{"formula": "tetragonal YC2", "sg": "I4/mmm", "experiment": "volume 13.95 Å³/atom (diffraction)", "xc": "CHGNet 0.3.0 (machine-learned potential)", "mean atomic volume [Å³ per atom]": 14.1}
{"formula": "BaIn4GeSi2", "sg": "P4/mmm, #123", "xc": "SG4", "DOS within ~0.2 eV of EF [states/eV per atom]": 0.410}
{"formula": "Mg2Pd3Sb", "sg": "P-3m1, #164", "xc": "LDA", "DOS within ~0.2 eV of EF [states/eV per atom]": 0.359}
{"formula": "CsNa2Au3", "sg": "P4/mmm, #123", "xc": "r²SCAN", "crystallographic density Dx [g/cm³]": 8.101, "mean nearest-neighbour distance [Å]": 3.076, "a [Å]": 3.780, "lattice parameter c [Å]": 11.04, "average Na-site bond length (8 nearest neighbors) [Å]": 3.049}
{"formula": "Al4AsSb3", "sg": "P3m1, #156", "case": "uniaxially strained by -1.5% along [0001]", "xc": "GGA-PBEsol", "remark": "without LO-TO splitting", "ω_max(Γ) [1/cm]": 357}
{"formula": "LaAgPt2Tl2", "sg": "Cccm", "xc": "HSE06", "ΔEf [eV per atom]": -0.35}
{"formula": "AgCr4NiTe8", "sg": "F-43m, #216", "xc": "GGA-PBEsol", "DOS within ~0.4 eV of EF [states/eV per atom]": 0.470, "DOS spin polarization near EF [%]": 30.16, "Voigt–Reuss–Hill shear modulus [GPa]": 19.52, "VRH Young's modulus [GPa]": 53.39, "elastic tensor component C11 [GPa]": 95.94, "elastic tensor component C12 [GPa]": 52.79}
{"formula": "Y4NO3", "sg": "Pm-3m, #221", "xc": "SevenNet-0 (machine-learned potential)", "remark": "without LO-TO splitting", "ω_max(Γ) [1/cm]": 311}
{"formula": "Ga2GeSe", "sg": "I-42d", "case": "at 4 GPa", "xc": "HSE06", "computed energy band gap [eV]": 1.50}
{"formula": "TaZnSi2", "sg": "P4/mmm, #123", "xc": "r²SCAN+rVV10", "DOS within ~0.2 eV of EF [states/eV per atom]": 0.590}
{"formula": "Ta2MoCO2", "sg": "Pm", "case": "on the lattice of Ta2MoCN2", "xc": "r²SCAN", "DOS within ~0.2 eV of EF [states/eV per atom]": 0.570, "orientationally averaged unscreened plasma frequency [eV]": 3.113, "orientationally averaged ρλ figure of merit [10⁻¹⁶ Ω m²]": 14.65}
{"formula": "AlGaN2", "sg": "Pmc2_1, #26", "xc": "DSH", "computed energy band gap [eV]": 4.95}
{"formula": "BeGaAlTe4", "sg": "I-4, #82", "case": "(001) biaxial strain, ε = -0.8%", "xc": "r²SCAN", "strain energy [meV atom⁻¹]": 0.801, "half-trace of the in-plane stress tensor (compression negative) [GPa]": -0.560}
{"formula": "Zn4Sn3GeN8", "sg": "P1", "case": "at 15 GPa", "xc": "r²SCAN", "mean atomic volume [Å³ per atom]": 11.9}
{"formula": "BaNi3Cu2", "sg": "P6/mmm, #191", "xc": "AM05", "DOS within ~0.2 eV of EF [states/eV per atom]": 0.863}
{"formula": "Cd2Be3S2Te3", "sg": "R3m", "xc": "PBE0", "computed minimum direct band gap [eV]": 1.643}
{"formula": "Co4Si", "sg": "I4/m, #87", "case": "-1.5% uniaxial deformation along [001], cell otherwise fixed", "xc": "MACE-MPA-0 (machine-learned potential)", "strain energy [meV atom⁻¹]": 2.372, "uniaxial stress (+ tensile, − compressive) [GPa]": -4.859}
{"formula": "PtPd5", "sg": "Cmmm", "xc": "SevenNet-l3i5 (machine-learned potential)", "minimum optical phonon frequency ω_min at the Γ point (imaginary modes negative) [1/cm]": 109.0}
{"formula": "Rh7Co", "sg": "Fm-3m, #225", "xc": "optB86b-vdW", "remark": "not the ground state", "ΔEf [eV per atom]": 0.03}
{"formula": "Ti3Mo3RhCu", "sg": "R3, #146", "xc": "WC", "computed energy band gap [eV]": 0.00}
{"formula": "Ca4Ir2Pt2C3N", "sg": "Fmmm", "xc": "GGA-PBEsol", "bulk modulus K [GPa]": 102}
{"formula": "ilmenite-type MgGeO3", "case": "(10-10) biaxial strain, ε = +3%", "experiment": "unstrained MgGeO3 (R-3): highest zone-centre phonon 719 cm⁻¹ (powder, 293 K, Raman spectroscopy)", "xc": "r²SCAN", "remark": "without LO-TO splitting", "ω_max(Γ) [1/cm]": 689}
{"formula": "Mo2W3C5", "sg": "Amm2, #38", "xc": "r²SCAN", "ΔEf [eV per atom]": -0.23}
{"formula": "BaLaAuS3", "sg": "Cmcm", "xc": "SevenNet-l3i5 (machine-learned potential)", "mean atomic volume [Å³ per atom]": 26.6}